First-principles data

DFT (PBE) run on orthorhombic CoH3Hf (Cmcm) finished: magnetic moment = 0.0 μ_B/atom
hybrid DFT (HSE06) run on Fe2O3 (Pna21) finished: magnetic moment = 0.0 μ_B/atom [lab value: Fe2O3 (Pna21): saturation moment per atom 0.09378 μB (nanostructure, 5 K, SQUID magnetometry)]
r2SCAN+U+rVV10 run on CsCoCl4 (P21/c) finished: magnetic moment = 0.3 μ_B/atom
DFT (r2SCAN) run on ScCl (R-3m) finished: magnetic moment = 0.4 μ_B/atom
DFT (r2SCAN) run on orthorhombic HfPt3Sn3Th2 (Imm2) finished: magnetic moment = 0.0 μ_B/atom
hybrid DFT (HSE06) run on HgHf(PO4)2 (C2/m) finished: magnetic moment = 0.0 μ_B/atom
optB86b-vdW run on trigonal BaPb2Sb2 (P-3m1) finished: magnetic moment = 0.0 μ_B/atom
r2SCAN+D3 run on rhombohedral CdHfO6Te (R3) finished: magnetic moment = 0.0 μ_B/atom
DFT (r2SCAN) run on tetragonal Li3RuZn2 (P4/mmm) finished: magnetic moment = 0.0 μ_B/atom
r2SCAN+U run on hexagonal BaFe4O7 (P63/m) finished: magnetic moment = 0.0 μ_B/atom
r2SCAN+rVV10 run on cubic CDy3Li (Pm-3m) (remark: 4f moments left out) finished: magnetic moment = 0.0 μ_B/atom
DFT (r2SCAN) run on trigonal KLuP2S6 (P312) finished: magnetic moment = 0.0 μ_B/atom
hybrid DFT (HSE06) run on monoclinic potassium fluoroformate (Cm) finished: magnetic moment = 0.0 μ_B/atom
r2SCAN+U run on monoclinic MnNiO6Te2 (P21/c) finished: magnetic moment = 0.0 μ_B/atom
r2SCAN+rVV10 run on orthorhombic ordered PdI2.5Br0.5 (Fdd2) finished: magnetic moment = 0.0 μ_B/atom
hybrid DFT (HSE06) run on trigonal GaGeHSr (P3m1) finished: magnetic moment = 0.0 μ_B/atom
hybrid DFT (HSE06) run on monoclinic barium sulfate (P21/c) finished: magnetic moment = 0.0 μ_B/atom
r2SCAN+U run on monoclinic CrMn2O6Sb (P21/c) finished: magnetic moment = 0.0 μ_B/atom
r2SCAN+U run on monoclinic Ni8O9 (Cm) (remark: the magnetic order is undecided) finished: magnetic moment = 0.4 μ_B/atom
DFT (r2SCAN) run on monoclinic lead fluorobromide (C2/m) finished: magnetic moment = 0.0 μ_B/atom
DFT (r2SCAN) run on tetragonal ordered Mg0.25Zn0.75Rh (P4/mmm) finished: magnetic moment = 0.0 μ_B/atom
DFT (r2SCAN) run on orthorhombic CsNiO2 (Cmce) finished: magnetic moment = 0.0 μ_B/atom
DFT (r2SCAN) run on orthorhombic FeLaSb3 (Pbcm) finished: magnetic moment = 0.0 μ_B/atom
DFT (r2SCAN) run on monoclinic AlCeCo (C2/m) finished: magnetic moment = 0.0 μ_B/atom